First-principles data

Zn2AsN3 (Cmc2_1, #36) / M08-HX / computed smallest direct gap 6.332 eV
CaZn5O6 (C222) / r²SCAN / lowest optical phonon at the zone centre (negative if imaginary) 111.5 cm⁻¹ / mean lattice thermal conductivity at 300 K 17.75 W/(m K) / mean lattice thermal conductivity at 300 K with a single isotope of each element 18.69 W/(m K)
V2NiPt2Pd (Pmm2, #25) / r²SCAN / density of states within about 0.4 eV of the Fermi level 0.750 states/eV per atom / highest zone-centre vibration of the computed cell 266.6 cm⁻¹ / energy of mixing from V2Pt3Pd and V2Ni3Pd in the Pmm2 structure -19.24 meV/atom
BeHg3S2Se2 (Fmm2, #42) / r²SCANh / volume 23.9 Å³/atom
hexagonal-diamond germanium (P6_3/mmc, #194) / PBEsol / volume 23.0 Å³/atom [experiment: Ge (Fd-3m): volume = 22.63 Å³/atom (diffraction)]
Sn2SSeTe2 (Pm) / optB88-vdW / density of states within about 0.2 eV of the Fermi level 0.400 states/eV per atom
Mo2GaC MAX phase, -1% (0001) biaxial strain / MACE-MPA-0 (machine-learned potential) (remark: without LO-TO splitting) / highest zone-center phonon 430 cm-1
ordered CdS0.4Se0.6 (R3m, #160) / r²SCAN+D4+SOC / computed smallest direct gap 0.944 eV
Al5C3N (P6_3mc, #186) / PET-MAD-S 1.6+D3(BJ) (machine-learned potential) / volume 11.2 Å³/atom [experiment: volume = 11.22 Å³/atom (diffraction)]
KMgBi (P4/nmm, #129), under 8 GPa / PBEsol (remark: without LO-TO splitting) / highest zone-center phonon 297 cm-1
Hf4VS6Se4 (P3m1, #156), at the lattice parameters of Hf4ZrS6Se4 / HSE06+D3(BJ) / density of states within about 0.4 eV of the Fermi level 0.114 states/eV per atom / spin polarisation near the Fermi level 73.53 % / largest spin moment on one atom 1.732 μB
Si5C (I-4m2, #119), under 10 GPa / rSCAN / density of states within about 0.2 eV of the Fermi level 0.045 states/eV per atom